First-principles data

crystal	space group	system	functional	mean atomic volume [Å³ per atom]	experiment
CdZnS2	P3m1	+1% biaxial strain in the (10-10) plane	PBEsol	22.1	-
Ta2W3CN4	P-6m2, #187	(11-20) biaxial strain, ε = +1%	r2SCAN	10.8	-
zirconium(IV) silicate	I41/amd, #141	(100) biaxial strain, ε = +1.5%	PBE	11.4	unstrained ZrSiO4 (I41/amd): volume = 10.99 Å³/atom (diffraction)
zinc-blende GaAs	F-43m	-	CHGNet 0.3.0 (machine-learned potential)	23.7	volume = 22.59 Å³/atom (diffraction)
SiC	P3m1	-	r2SCAN	10.4	SiC (51-layer polytype, R3m): volume = 10.34 Å³/atom (diffraction)
Hf2Ta3Nb2C7	I4mm	-2% biaxial strain in the (001) plane	MACE-MPA-0 (machine-learned potential)	11.2	-
Sb2Se3	Pnma	+2% biaxial strain in the (100) plane	LDA	26.6	unstrained Sb2Se3 (Pnma): volume = 26.92 Å³/atom (diffraction)
Os	P63/mmc	-	r2SCAN	14.0	volume = 13.99 Å³/atom (diffraction)
VWFe21C6	F-43m, #216	-	PBE	9.9	-
3R-tungsten(IV) sulfide	R3m, #160	under 0.5 GPa pressure	LDA	17.0	WS2 (R3m) at ambient pressure: volume = 17.74 Å³/atom (diffraction)
B1 lanthanum monoantimonide	-	under 0.5 GPa pressure	TPSS	34.5	LaSb (Fm-3m) at ambient pressure: volume = 33.93 Å³/atom (diffraction)
YScSi2O7	C2	-	PBEsol	12.1	-